{"compound": "Cu2CdSnSTe3", "space_group": "Cm, #8", "system": "P = 1.5 GPa", "method": "PBEsol", "volume per atom [Å^3/atom]": 26}
{"compound": "Cs2WO2F4", "space_group": "C2/m, #12", "method": "r2SCAN+D3(BJ)-ATM", "volume per atom [Å^3/atom]": 19}
{"compound": "Cd4HgSSe4", "space_group": "R3m", "system": "+0.8% biaxial strain in the (0001) plane", "method": "LDA", "volume per atom [Å^3/atom]": 27}
{"compound": "Ga4GeAs2Se", "space_group": "I-42m, #121", "method": "HSE06", "volume per atom [Å^3/atom]": 23}
{"compound": "BiSbSTeSe", "space_group": "Cm, #8", "method": "PET-OMat-S+D3(BJ) (machine-learned potential)", "volume per atom [Å^3/atom]": 28}
{"compound": "YOBr", "space_group": "R-3m, #166", "method": "rVV10", "volume per atom [Å^3/atom]": 21}
{"compound": "AgIn2", "space_group": "Fm-3m, #225", "method": "BEEF-vdW", "volume per atom [Å^3/atom]": 27, "measured": "AgIn2 (I4/mcm): volume 22.17 Å³/atom (diffraction)"}
{"compound": "delafossite AgAlO2", "space_group": "R-3m", "system": "-0.75% biaxial strain in the (10-10) plane", "method": "PBEsol", "volume per atom [Å^3/atom]": 11, "measured": "unstrained AgAlO2 (P63/mmc): volume 11.09 Å³/atom (diffraction)"}
{"compound": "NaCl-type GaN", "system": "(110) biaxial strain, ε = +3%", "method": "GFN1-xTB (tight binding)", "volume per atom [Å^3/atom]": 11, "measured": "unstrained GaN (P63mc): volume 11.52 Å³/atom (diffraction)"}
{"compound": "Pt4AgTiCu4", "space_group": "Pmmm, #47", "system": "(100) biaxial strain, ε = -4.5%", "method": "EAM (force field)", "remark": "doubtful: it relaxed to a cell whose proportions differ from the given one's by over 8%", "volume per atom [Å^3/atom]": 13}
{"compound": "ZnSe2C2O6F6", "space_group": "R-3, #148", "method": "HSE06+D3(BJ)", "volume per atom [Å^3/atom]": 14}
{"compound": "Sr2Si3Al5", "space_group": "P-4m2, #115", "method": "r2SCAN+rVV10", "volume per atom [Å^3/atom]": 21}
{"compound": "Ag4Sn2Se3STe2", "space_group": "P1, #1", "method": "PBEsol", "volume per atom [Å^3/atom]": 28}
{"compound": "SnMoS4", "space_group": "Amm2, #38", "method": "HSE06+D3(BJ)", "volume per atom [Å^3/atom]": 20}
{"compound": "Cs2LiInCl6", "space_group": "P-3m1, #164", "method": "r2SCAN", "volume per atom [Å^3/atom]": 29, "measured": "Cs2LiInCl6 (R-3m): volume 28.02 Å³/atom (diffraction)"}
{"compound": "PdPt3Ag2Ga2", "space_group": "I4mm, #107", "method": "r2SCAN", "volume per atom [Å^3/atom]": 15}
{"compound": "YScO2H2", "space_group": "P-4m2, #115", "method": "MS1", "volume per atom [Å^3/atom]": 11}
{"compound": "H2Sb2ZrO6", "space_group": "P-3m1, #164", "method": "LDA", "remark": "doubtful: it relaxed to a cell whose proportions differ from the given one's by over 8%", "volume per atom [Å^3/atom]": 14}
{"compound": "MgCdSnSe3", "space_group": "Cm, #8", "method": "r2SCAN", "volume per atom [Å^3/atom]": 24}
{"compound": "Ag2Ni3Zn", "space_group": "P4/mmm, #123", "method": "HISS+SOC", "remark": "doubtful: it relaxed to a cell whose proportions differ from the given one's by over 8%", "volume per atom [Å^3/atom]": 13}
{"compound": "ordered Hg0.2Zn0.8Te", "space_group": "R3m, #160", "system": "P = 1.5 GPa", "method": "LDA", "volume per atom [Å^3/atom]": 28}
{"compound": "HfNiTi2Si4", "space_group": "Pm, #6", "method": "r2SCAN+SOC", "volume per atom [Å^3/atom]": 15}
{"compound": "zincblende HgTe", "system": "uniaxial [110] strain of -1%", "method": "PBEsol", "volume per atom [Å^3/atom]": 35, "measured": "unstrained HgTe (F-43m): volume 34.01 Å³/atom (diffraction)"}
{"compound": "LiAuH2", "space_group": "R-3m, #166", "method": "LDA", "volume per atom [Å^3/atom]": 10}